formula; space group; case; theory; remark; result; measured
Mo2WN3(11-20) slab; P-6m2; film thickness 8.5 Å; PET-MAD-S 1.6 (machine-learned potential); -; surface energy per unit area 2.09 J/m²; -
CuCo(11-20) slab; P-6m2; film thickness 6.1 Å; PBEsol; -; electron work function 4.62 eV; -
ZnLi2(11-20) slab; R3m; film thickness 10.0 Å; PBEsol; doubtful: it includes the strain energy of another functional's geometry; surface energy per unit area 0.44 J/m²; -
NiRu(110) slab; P4/mmm; film thickness 9.1 Å; PBEsol; -; surface energy per unit area 2.91 J/m²; -
Hf3SiO8; Immm; -; PBEsol; -; average nearest-neighbor distance around Hf (CN = 6) 2.068 Å; -
AsSbSeTe2; R3m; sheet, 3 layers; PW91; doubtful; CBM depth below vacuum 4.15 eV; -
MgHg2SeTe2; I-4m2; -; PBE; -; volume 33.9 Å³ per atom; -
ordered Hf0.5Ti0.5GeSi(100) slab; C2; film thickness 4.3 Å; MACE-MPA-0 (machine-learned potential); -; surface energy per unit area 1.24 J/m²; -
Mn2CsP2; I4/mmm; -; PBE; -; "average DOS within approximately ±0.4 eV of the Fermi level 0.678 states/eV per atom; DOS spin polarization near EF -62.33 %; maximum local spin moment 1.877 Bohr magnetons"; ordered moment = 2.94 μB (for Mn, 3.5 K, neutron powder diffraction)
ordered In0.25Ga0.5Al0.25P(010) slab; Cm; film thickness 3.9 Å; r²SCAN; -; E_vac − E_VBM 5.97 eV; -
Bi2Te2S; R3m; ultrathin sheet, layer number N = 1; PBE+D3(BJ); doubtful; E_vac − E_VBM 5.27 eV; -
SiC(11-20) slab; P-6m2; film thickness 10.8 Å; PET-OMat-S (machine-learned potential); -; surface energy per unit area 2.09 J/m²; SiC (phase not stated): mean surface energy = 2.8 J/m² (ceramic)
AlGa2N3; Pm; -; PBEsol; -; "unit-cell edge length a 5.457 Å; unit-cell parameter b 3.153 Å; c 7.721 Å; D_calc 5.210 g/cm^3; mean nearest-neighbor separation 1.914 Å; conventional-cell β 90.04 deg"; -
BiSbSe3; R3m; -; PBE+D3(BJ); -; "elastic constant C44 29.93 GPa; Γ-point frequency of the computational cell's topmost phonon branch 193.4 cm⁻¹; νH 0.241"; -
LiCoO4; Cmmm; -; PBEsol; -; total magnetic moment per atom 0.03 μ_B/atom; -
EuS(110) slab; Fm-3m; film thickness 6.1 Å; r²SCAN; doubtful; electron work function 2.55 eV; EuS (cubic, Fm-3m): work function = 3.3 eV